Computed values

Q: What does optB88-vdW give for a phosphorus dopant on a tellurium site (3-fold site) in Sn2Te3 (R-3m, No. 166) (1 of 21 replaced) (remark: doubtful)?
A: The density of states within about 0.4 eV of the Fermi level is 0.472 states/eV per atom.

Task: estimate the SOGGA11 result for Ag4Cu2Al7In (Pm) (close pair).
Answer: density of states within about 0.4 eV of the Fermi level 0.346 states/eV per atom

Task: estimate the LDA result for CsCl-type FeAl.
Answer: density of states within about 0.4 eV of the Fermi level 1.237 states/eV per atom, spin polarisation near the Fermi level -48.41 % and largest spin moment on one atom 0.661 μB
As measured, FeAl (Pm-3m) has an ordered moment of 0 μB (for Fe).

Q: What does PBEsol give for a neutral gallium-on-tin antisite (site 2 of 3) in Sr2Mg3GaSn4 (P-4m2, No. 115) (cell size N_atoms = 30) (remark: doubtful)?
A: The density of states within about 0.4 eV of the Fermi level is 0.312 states/eV per atom.

Q: What does r2SCAN+SOC give for a neutral Pt vacancy (site 4 of 5) in TiPt12Sn3 (P4/mmm) (32-atom cell)?
A: The density of states within about 0.4 eV of the Fermi level is 0.332 states/eV per atom.

Q: What does r2SCAN+D3(BJ)-ATM+SOC give for a neutral Y vacancy in Y2ZnIn (Fm-3m) (32-atom cell)?
A: The density of states within about 0.4 eV of the Fermi level is 0.629 states/eV per atom.

Task: estimate the r2SCAN-L result for alpha-Ti (P63/mmc).
Answer: density of states within about 0.4 eV of the Fermi level 1.260 states/eV per atom

Q: What does PBEsol give for a vanadium dopant on a titanium site in TiNi2ZnAl4 (I4/mmm, No. 139) (1 of 4 replaced) (remark: doubtful: it relaxed to a cell whose proportions differ from the given one's by over 8%)?
A: The density of states within about 0.4 eV of the Fermi level is 0.397 states/eV per atom.

Task: estimate the BLYP result for ZnIn2 (Fm-3m, No. 225) (remark: doubtful).
Answer: density of states within about 0.4 eV of the Fermi level 0.331 states/eV per atom

Q: What does rVV10 give for ZrNbTe4 (C2/m, No. 12)?
A: The density of states within about 0.4 eV of the Fermi level is 0.607 states/eV per atom.

Q: What does HSE06 give for the neutral tungsten vacancy (site 3 of 3) in V3W3N4 (P4mm, No. 99) (cell size N_atoms = 40)?
A: The density of states within about 0.4 eV of the Fermi level is 0.344 states/eV per atom.

Q: What does r2SCAN+SOC give for TaAl (P63/mmc)?
A: The density of states within about 0.4 eV of the Fermi level is 0.440 states/eV per atom.

Q: What does r2SCAN+SOC give for neutral interstitial barium in Ba5Ge2Bi (I4/mcm, No. 140) (cell size N_atoms = 32)?
A: The density of states within about 0.4 eV of the Fermi level is 0.643 states/eV per atom.

Q: What does HSE06 give for a gallium dopant on an indium site in Hf3Fe2In3 (P31m, No. 157) (1 of 9 replaced)?
A: The density of states within about 0.4 eV of the Fermi level is 0.548 states/eV per atom.

Task: estimate the r2SCAN result for a hafnium dopant on a zirconium site in ZrIr2Ni (P4/mmm, No. 123) (12.5% Hf doping).
Answer: density of states within about 0.4 eV of the Fermi level 0.738 states/eV per atom

Task: estimate the HSE06 result for a chlorine dopant on a carbon site in YMnC2 (P63/mmc, No. 194) (1 of 16 replaced).
Answer: density of states within about 0.4 eV of the Fermi level 0.173 states/eV per atom, spin polarisation near the Fermi level -35.58 %, net spin moment of the cell 26.73 μB and largest spin moment on one atom 3.759 μB